Computed values

According to hybrid DFT (HSE06), Pb2Ti3O8 (C2/m) has a theoretical band gap Eg of 2.83 eV.
At the DFT (r2SCAN) level, cubic quadruple perovskite Mn7O12Pb shows a density ρ of 6.38 g/cm³, an energy relative to competing phases of 11 meV per atom, a cohesive energy per atom of 4.96 eV per atom and a DOS at EF of 0.13 per eV per atom.
At the DFT (r2SCAN) level, the (001) surface of ScTi2Co3 (P4/mmm) shows a surface energy γ of 2.18 J m-2.
According to DFT (r2SCAN), Fe2Ge3 (R-3c) has a largest atom-resolved magnetic moment of 1.85 Bohr magnetons, a saturation magnetisation μ_0M_s of 0.00 T, a Fermi-level spin polarization magnitude of 0.00 % and an energy of the lowest non-ferromagnetic order relative to the ferromagnetic state of -92 meV per magnetic atom.
According to DFT (r2SCAN), B4O14SeSr5 (P4/mnc) has an elastic shear modulus of 39 GPa and a modulus of elasticity in tension of 103 GPa.
At the DFT (r2SCAN) level, rock-salt rubidium fluoride (Fm-3m) shows a theoretical smallest direct gap of 6.48 eV. Measurements on it find a band gap of 10.35 eV (NaCl structure).
According to r²SCAN+rVV10, T2-Al2C2Mg has a density ρ of 2.99 g/cm³, an energy relative to competing phases of -40 meV per atom and a cohesive energy per atom of 5.14 eV per atom.
According to PBEsol+DMFT at 600 K with a fixed double counting, CrGeNb (P-62m) has a magnetic-ion contribution to the states at the poorer edge of the DMFT gap (0 if there is no gap or a wide band sets it) of 0.00 % and a DMFT lasting moment m averaged over the Cr sites of 1.62 Bohr magnetons.
According to DFT (r2SCAN), iron (Fe) (Im-3m) (spin-unpolarized) has a density ρ of 9.16 g/cm³, a cohesive energy per atom of 3.61 eV per atom and a DOS at EF of 2.641 per eV per atom. Experimentally, Fe (alpha, Im-3m) has a density of 7.874 g/cm³. Experimentally, Fe (bcc, Im-3m) has a cohesive energy of 4.28 eV per atom (extrapolated to 0 K).
According to DFT (r2SCAN), AlSnV4 (P4/mmm) has an elastic shear modulus of 81 GPa and a modulus of elasticity in tension of 195 GPa.
According to r²SCAN+rVV10, the (100) surface of KSnS3 (P-1) has a surface energy γ of 0.38 J m-2.
According to DFT (r2SCAN), Mg3MnTe4 (P-4m2) has a magnetic moment per atom of 0.00 μB per atom.
According to DFT (r2SCAN), Co3Pt5 (Cmmm) has an E_form of -0.13 eV per atom.
According to DFT (r2SCAN), the (10-14) surface of O3-NaO2Ti has an electron work function of 1.56 eV.
At the DFT (r2SCAN) level, Sc2Mn12GaGe11 (P-6m2) shows an E_form of -0.28 eV per atom.
According to DFT (r2SCAN), the (103) surface of Ge2NiTh2Zn (Pmm2) has a surface energy γ of 1.39 J m-2.
According to DFT (r2SCAN), Fe3GeSi2 (P6/mmm) has a density ρ of 6.07 g/cm³, a cohesive energy per atom of 4.64 eV per atom and a DOS at EF of 0.618 per eV per atom.
At the DFT (r2SCAN) level, Hf3ZrC2 (R-3m) shows a density ρ of 10.78 g/cm³, an energy relative to competing phases of 16 meV per atom, a cohesive energy per atom of 7.43 eV per atom and a DOS at EF of 0.32 per eV per atom.
According to DFT (r2SCAN), rock-salt tantalum carbide has a density ρ of 14.43 g/cm³, an energy relative to competing phases of -30 meV per atom, a cohesive energy per atom of 8.47 eV per atom and a DOS at EF of 0.30 per eV per atom. In the lab, it shows a density of 14.5 g/cm³ (fcc) and a cohesive energy of 8.46 eV per atom (NaCl type).
According to DFT (r2SCAN), perovskite calcium stannate has a density ρ of 5.55 g/cm³, an energy relative to competing phases of -23 meV per atom and a cohesive energy per atom of 5.25 eV per atom. As measured, CaSnO3 (Pnma) has a density of 5.572 g/cm³ (perovskite type, X-ray cell volume).
At the DFT (r2SCAN) level, the (112) surface of Mn2Fe3 (C2/c) shows a surface energy γ of 1.93 J m-2.
At the DFT (r2SCAN) level, Hf4Os5Al (P4/mmm) shows a K0 of 240 GPa.
At the DFT (r2SCAN) level, Co3FeNi3 (P6_3/m) shows a largest atom-resolved magnetic moment of 2.98 Bohr magnetons, a saturation magnetisation μ_0M_s of 1.57 T, a Fermi-level spin polarization magnitude of 53 % and an energy of the lowest non-ferromagnetic order relative to the ferromagnetic state of 97 meV per magnetic atom.
At the DFT (r2SCAN) level, SSb2Sc3 (P-3m1) shows a magnetic moment per atom of 0.00 μB per atom.
According to hybrid DFT (HSE06), AgGaMgSe3 (Cc) has a theoretical smallest direct gap of 1.83 eV.
At the DFT (r2SCAN) level, Ni6SnTe2 (I-4m2) shows a K0 of 121 GPa.
At the DFT (r2SCAN) level, yttrium disulfide (YS2) (P2_1/c) shows a density ρ of 4.19 g/cm³, an energy relative to competing phases of 17 meV per atom and a cohesive energy per atom of 5.33 eV per atom. Measurements on YS2 (phase not stated) find a density of 4.35 g/cm³ (x-ray).
At the DFT (r2SCAN) level, orthorhombic zinc silicon nitride shows an atomic volume of 10.3 Å3/atom.
At the DFT (r2SCAN) level, SrCa(O2)2 (C2/m) shows a density ρ of 4.09 g/cm³, an energy relative to competing phases of 53 meV per atom and a cohesive energy per atom of 4.62 eV per atom.
According to DFT (r2SCAN), calcium magnesium silicide (CaMgSi) (P4/nmm) has an elastic shear modulus of 40 GPa and a modulus of elasticity in tension of 96 GPa.
According to DFT (r2SCAN), delafossite copper gallium oxide (R-3m) has an atomic volume of 10.9 Å3/atom. Experiment gives CuGaO2 (R-3m) a volume of 11.32 Å³/atom (diffraction).
According to spin-polarised G₀W₀@HSE06, Mg3NiO4 (Pm-3m) has a HSE06+G0W0 offset of the lowest empty d level above the conduction band minimum of 0.00 eV.